| formula | space group | case | functional | remark | result | experimental value |
|---|---|---|---|---|---|---|
| As1 Ir1 Te1 | P213, #198 | at the lattice parameters of IrSbTe | HSE06 | - | calculated band gap 1.44 eV | - |
| Pd | R-3m, #166 | - | GFN1-xTB (tight binding) | - | volume per atom 15.9 Å³/atom | Pd (Fm-3m): volume 14.75 Å³/atom (diffraction) |
| Co3 Si2 | R-3m, #166 | at the lattice parameters of Co3Ge2 | r2SCAN | - | total magnetic moment per atom 0.40 Bohr magnetons per atom | - |
| F3 Mo1 | C2/m, #12 | - | r²SCAN+rVV10 | - | volume per atom 11.5 Å³/atom | F3 Mo1 (Pm-3m): volume 14.81 Å³/atom (diffraction) |
| I5 K3 Li2 | Imm2, #44 | - | MACE-MPA-0 (machine-learned potential) | - | volume per atom 41.2 Å³/atom | - |
| N2 O2 Pt1 | R-3m, #166 | at 3 GPa | HSE06+D3 | - | ΔV/V_0 -8.332 % | - |
| Li2 Rb1 Sb1 | R-3m, #166 | - | r2SCAN | - | electron effective mass m* 0.24 m0 | - |
| Ge5 S1 Se1 Te3 | Cm, #8 | under biaxial strain of -1% in the (001) plane | HSE06 | without LO-TO splitting | top zone-centre optical mode 249 cm-1 | - |
| Ba2 Ga3 Si1 | Amm2, #38 | - | WC | - | mean density of states in a window of roughly ±0.4 eV centred on E_F 0.578 states/eV per atom | - |
| Ag3 Al2 Ga1 O6 | C2/m, #12 | - | r²SCAN+D3(BJ) | - | volume per atom 11.2 Å³/atom | - |
| Ac2AlInTe4 | Pm | - | r2SCAN | - | enthalpy of formation -1.24 eV/atom | - |
| Be2 Cd1 Se2 Te4 Zn3 | C2, #5 | - | r2SCAN | - | enthalpy of formation -0.58 eV/atom | - |
| MgMo2O4 | Fd-3m | at 9 GPa | HSE06 | - | volume per atom 10.5 Å³/atom | - |
| Zr3SnO | Pm-3m | - | PET-OMat-S (machine-learned potential) | - | minimum optical phonon frequency ω_min at the Γ point (imaginary modes negative) 107.9 cm-1 | - |
| Cl6 Sn1 Zr1 | R-3, #148 | at the lattice parameters of SnZrBr6 | HSE06 | without LO-TO splitting | top zone-centre optical mode 323 cm-1 | - |
| Sr6SnS8 | Fm-3m | - | TM | - | enthalpy of formation -1.92 eV/atom | - |